## TaLi₂SbO₆ [R3, rhombohedral]
PET-OMat-S (machine-learned potential) results
remark: without LO-TO splitting
ω_max(Γ): 830 cm^-1

## w-BN [P63mc], +3% uniaxial strain along [0001]
PBEsol+D3(BJ) results
remark: without LO-TO splitting
ω_max(Γ): 1103 cm^-1
experiment: unstrained BN (hexagonal, AA' stacking, P63/mmc): highest zone-centre phonon 1367 cm⁻¹ (infrared spectroscopy)

## AlPt₂ [P6₃/mmc, hexagonal]
SevenNet-l3i5 (machine-learned potential) results
remark: without LO-TO splitting
ω_max(Γ): 327 cm^-1

## TaAsO [P2₁/c, monoclinic]
MACE-MPA-0 (machine-learned potential) results
remark: without LO-TO splitting
ω_max(Γ): 439 cm^-1

## Al₄Ni₂RhRu [R-3m, rhombohedral]
SevenNet-0 (machine-learned potential) results
remark: without LO-TO splitting
ω_max(Γ): 281 cm^-1

## Pb₃S₂Se [I4/mmm, tetragonal], (001) biaxial strain, ε∥ = +1%, ε⊥ = 0
PBEsol results
remark: without LO-TO splitting
ω_max(Γ): 188 cm^-1

## zinc-blende cadmium telluride [F-43m, cubic]
rSCAN results
remark: without LO-TO splitting
ω_max(Γ): 136 cm^-1
experiment: highest zone-centre phonon 141 cm⁻¹ (Raman scattering)

## AlGaB₂N₄ [Cm, monoclinic], uniaxial [001] strain of +3%, laterally clamped
PBEsol results
remark: without LO-TO splitting
ω_max(Γ): 966 cm^-1